DFT results

| Formula | Symmetry | System | Theory | Remark | Result | observed |
|---|---|---|---|---|---|---|
| cubic PbHfO3 | Pm-3m | at 2 GPa | r²SCAN | - | calculated lowest direct band-gap energy E_dir 2.895 eV | PbHfO3 (perovskite, Pbam) at ambient pressure: band gap 3.4 eV (optical measurement) |
| cubic Cl3Cu4I | P-43m | (111) biaxial strain, ε = -3% | r²SCAN | without LO-TO splitting | top zone-centre optical mode 237 cm-1 | - |
| trigonal GeHf3O8 | P312 | - | PBE0@PBE | - | calculated lowest direct band-gap energy E_dir 6.963 eV | - |
| orthorhombic N6Ta3VW2 | Pmm2 | - | r²SCAN | - | largest N–ligand distance in the first coordination shell 2.216 Å | - |
| rhombohedral Cd2STe | R3m | +3% axial strain along [1-100] at fixed cross-section | PBE | - | calculated bandgap 0.00 eV | - |
| orthorhombic As5Ga3In2 | Imm2 | - | LDA | - | mean atomic volume 24.3 Å^3/atom | - |
| tetragonal Co2FeMn | P4/mmm | - | PBE | - | magnetic moment 2.24 μ_B/atom | - |
| trigonal GeMgNSb | P3m1 | - | PBE | - | N(E) within ~0.2 eV of EF 0.084 states/eV per atom; Voigt–Reuss–Hill shear modulus 22.53 GPa; E_VRH 58.67 GPa; single-crystal elastic constant C11 110.1 GPa; single-crystal elastic constant C12 32.72 GPa; single-crystal elastic constant C13 18.62 GPa | - |
| rhombohedral Al3GaO6 | R3 | P = 8 GPa | PBEsol | - | mean atomic volume 8.6 Å^3/atom | - |
| monoclinic HfS2Se2Sn | Pm | P = 4 GPa | r2SCAN+rVV10 | - | calculated bandgap 0.00 eV | - |
| HfSnZr2O6S2 | Fmm2 | - | PBEsol | - | calculated bandgap 1.89 eV | - |
| Sn2HfTiO6 | I4mm | - | mBJ | - | calculated bandgap 2.01 eV | - |
| trigonal Fe2Ni | P-3m1 | (0001) biaxial strain, ε = -3.6% | CHGNet 0.3.0 (machine-learned potential) | - | strain energy 19.05 meV/atom; half-trace of the in-plane stress tensor (compression negative) -8.017 GPa | - |
| monoclinic GeSi3Ti3V | Pm | (010) biaxial strain, ε = -1% | PBE | - | N(E) within ~0.2 eV of EF 0.629 states/eV per atom | - |
| AuAg3Sn4 | C2/m | - | r²SCAN | doubtful: it includes the strain energy of another functional's geometry | heat of formation 0.03 eV per atom | - |
| orthorhombic B5N2P3 | Imm2 | (010) biaxial strain, ε = +2% | PBE | - | largest B–ligand distance in the first coordination shell 1.955 Å; ε⊥ (normal to the (010) plane) -0.506 % | - |
| YScSi2O7 | C2 | +1.6% biaxial strain in the (100) plane, other dimensions held | GW (G0W0@PBE) | - | calculated bandgap 7.50 eV | - |
| monoclinic S3Se5Ta4 | Pm | - | PBE+D3(BJ) | doubtful | N(E) within ~0.4 eV of EF 0.622 states/eV per atom | - |
| rhombohedral Pb7S4Se3 | R-3m | - | AM05 | doubtful: it includes the strain energy of another functional's geometry | heat of formation -0.50 eV per atom | - |
| trigonal Al2Co | P-3m1 | P = 8 GPa | PBE | - | N(E) within ~0.2 eV of EF 0.593 states/eV per atom; spin polarization near the Fermi level 0.24 %; maximum atom-resolved spin moment 0.407 Bohr magnetons | - |
| AgAuTe | Cmcm | - | PBEsol | - | calculated bandgap 0.00 eV | - |
| monoclinic NbRu2Si2Zr | Pm | +2% axial strain along [100] at fixed cross-section | PET-MAD-S 1.6 (machine-learned potential) | - | strain energy 5.987 meV/atom; uniaxial stress (tension positive) 6.215 GPa | - |
| SnGeSe2 | R-3m | -1% biaxial strain in the (0001) plane | r²SCAN | - | strain energy 1.461 meV/atom; half-trace of the in-plane stress tensor (compression negative) -0.959 GPa | - |
| tetragonal Ni2O7SrTa2 | I4/mmm | - | r²SCAN | - | magnetic moment 0.18 μ_B/atom | - |